Simulation summary

r²SCAN+rVV10 predicts that Ba1 Bi1 Li1 (space group No. 194) has an enthalpy of formation of -1.03 eV/atom.

DFT (r2SCAN) predicts that GePN3 (space group Cc) has a magnetic moment of 0.00 μ_B/atom.

DFT (r2SCAN) predicts that Au1 Cs3 Sn4 (space group No. 44) has a theoretical bandgap energy of 0.88 eV.

DFT-PBE predicts that Eu(OH)$_{2}$·H$_{2}$O (space group No. 26) has a maximum local magnetic moment of 6.73 μB, a saturation magnetisation μ_0M_s of 1.05 T, a magnitude of the spin polarization at the Fermi level of 91 % and an energy advantage of parallel spin alignment over the best alternative arrangement of 1 meV per magnetic atom.

BEEF-vdW gives Be2 H5 K1 (space group No. 183) (compare: mixture) an E$_{f}$ (BEEF-vdW) of -0.169 eV/atom, a BEEF-vdW ensemble standard deviation of the formation energy of 0.151 eV/atom, an ensemble uncertainty of the reaction energy for formation from the competing phases of 5 meV per atom and a proportion of ensemble members predicting it to be more stable than the competing-phase mixture of 70 %.

r²SCAN+U+rVV10 gives Br6 Fe2 Mg1 (space group No. 58) a transport spin polarization for the optimal current direction of 0.0 %, a maximum altermagnetic spin splitting of 0.00 eV, a mean altermagnetic spin-splitting energy ⟨ΔE⟩ of 0.000 eV and an energy gain of the most stable altermagnetic configuration over the lowest non-altermagnetic one of -0.2 meV per magnetic atom.

DFT (r2SCAN) gives F5 Li1 Na1 Sc1 (space group No. 36) a theoretical bandgap energy of 7.36 eV.

In the lab, Cd(OH)2 (P-3m1) shows a band gap of 4.45 eV (nanostructure, 40 nm, optical absorption). r²SCAN+D3 predicts that cadmium(II) hydroxide (Cd(OH)$_{2}$) (space group No. 33) has a theoretical bandgap energy of 2.26 eV.

DFT (r2SCAN) predicts that Rb2HgPdF6 (space group P21/c) has a volume per atom of 17.2 Å3/atom.

HSE06+D3 predicts that PdPtBr4 (space group C2/c) has a volume per atom of 24.8 Å3/atom.

DFT-PBE predicts that ThAuIn (space group P63mc) has a volume per atom of 25.6 Å3/atom.

DFT (r2SCAN) predicts that F7 Hf1 Rb3 (space group No. 127) has a magnetic moment of 0.00 μ_B/atom.